{"formula": "SrSi2", "sg": "P4332, no. 212", "case": "substitutional Al on the Si site, 1 out of 16", "xc": "r2SCAN", "remark": "doubtful", "substitutional energy [eV]": 0.1}
{"formula": "Ti3MoSi2C6", "sg": "C2, no. 5", "case": "(100) slab, 9.7 Å slab", "xc": "PBEsol", "density of states within about 0.2 eV of the Fermi energy [states/eV per atom]": 0.277}
{"formula": "SiGeN2O", "sg": "Cc", "xc": "PBE+D3(BJ)", "volume per atom [A^3/atom]": 13}
{"formula": "GeSi3C3Sn", "sg": "P3m1, no. 156", "case": "substitutional Ga on the Si site (next to 1 C), 1 out of 12", "xc": "PBE", "density of states within about 0.4 eV of the Fermi energy [states/eV per atom]": 0.131}
{"formula": "BaSrF2I2", "sg": "Imma, no. 74", "case": "neutral antisite Ba on the Sr sublattice, 24-atom host supercell, chemical potentials taken from the elemental phases", "xc": "LDA", "remark": "doubtful: it includes the strain energy of another functional's geometry", "E_form [eV]": -0.2}
{"formula": "pyrite-type MgO2", "case": "neutral Mg vacancy, 24-site supercell", "xc": "r2SCAN", "calculated widest gap in the density of states around EF [eV]": 3.944, "calculated energy of the lowest unoccupied state relative to the highest occupied state [eV]": 0.000, "experiment": "MgO2 (Pa-3): optical gap 4.41 eV (nanostructure, UV-Vis absorption)"}
{"formula": "Hf2N2Se", "sg": "P-3m1, no. 164", "xc": "vdW-DF", "remark": "doubtful: it includes the strain energy of another functional's geometry", "formation energy [eV atom⁻¹]": -1.8}
{"formula": "GaAlP2", "sg": "R3m", "case": "(11-20) surface, 7.8 Å film", "xc": "PBEsol", "E_vac − E_VBM [eV]": 5.6}
{"formula": "MgZnO2", "sg": "P3m1, no. 156", "case": "substitutional In on the Mg site, 1 out of 9", "xc": "r2SCAN", "a-axis length [angstrom]": 3.286, "c-axis lattice parameter [angstrom]": 5.179, "doped-site bond distance d_avg, averaged over the 4 nearest neighbours [angstrom]": 2.094, "relative change in volume per atom [%]": 2.528}
{"formula": "zinc-blende CuCl", "sg": "F-43m, no. 216", "case": "(110) slab, 9.4 Å slab", "xc": "LDA", "E_vac − E_VBM [eV]": 5.5}
{"formula": "RuIr", "sg": "P-6m2", "case": "(11-20) surface, 5.4 Å film", "xc": "PBE", "remark": "doubtful: it includes the strain energy of another functional's geometry", "surface energy σ [J/m2]": 3.3}
{"formula": "ScInAl2N4", "sg": "Pm", "xc": "HSE03", "calculated VBM–CBM gap [eV]": 3.2}